First-principles data

Formula & Space group & System & Functional & Volume [Å³/atom] & experimental value \\
\hline
ReNb3S8 & R3m & - & DFT (LDA) & 17.6 & - \\
In2AuPd & P4/mmm & - & PET-OMat-S (machine-learned potential) & 19.5 & - \\
AlNiRuNb & P4mm & - & DFT (r2SCAN) & 13.9 & - \\
CdAt2 & P-3m1 & - & r2SCAN+D3(BJ) & 39.0 & - \\
Mg4BrClI6 & Cm & - & HSE06+D3 & 33.1 & - \\
CuO & P42/mmc & - & DFT (r2SCAN) & 10.7 & CuO (C2/c): volume 10.13 Å³/atom (diffraction) \\
SnSr2SiO6 & P2_1 & - & DFT-PBEsol & 15.2 & - \\
IrMo2Si3 & P4/mmm & +3% biaxial strain in the (110) plane & BEEF-vdW & 14.2 & - \\
greenockite (CdS) & - & -1.5% uniaxial strain along [1-100] & DFT-PBEsol & 24.7 & unstrained CdS (P63mc): volume 25.12 Å³/atom (diffraction) \\
BaAgBi & P63/mmc & - & DFT-PBEsol & 32.0 & volume 32.39 Å³/atom (diffraction) \\
ScPS2 & Cm & - & PET-MAD-S 1.6 (machine-learned potential) & 23.8 & - \\
ordered Zr0.75Ti0.25S2 & R-3m & at 2 GPa & r2SCAN+D3(BJ) & 21.3 & - \\
AuNiTi2 & P4mm & +1.2% biaxial strain in the (100) plane & hybrid DFT (HSE06) & 15.2 & - \\
2H-Si & - & -2% biaxial strain in the (11-20) plane & SCC-DFTB (tight binding) & 19.8 & unstrained Si (Fd-3m): volume 20.02 Å³/atom (300 K, diffraction) \\
GaIn2SbAs2 & I-4m2 & - & DFT-PBEsol & 28.3 & - \\
TiTa4VC6 & P-3m1 & - & r2SCAN+D3(BJ)-ATM & 10.6 & - \\